VMo3Te5S3 (Pm, No. 6) by PET-MAD-S 1.6 (machine-learned potential) (remark: doubtful: it includes the strain energy of another functional's geometry) -> alloy formation enthalpy from the Pm parent compounds VMo3Te8 and VMo3S8 10.03 meV per atom
Ba3P4 (Fdd2, No. 43) by r2SCAN meta-GGA -> atomic volume 30 Å3/atom [experiment: volume 29.74 Å³/atom (diffraction)]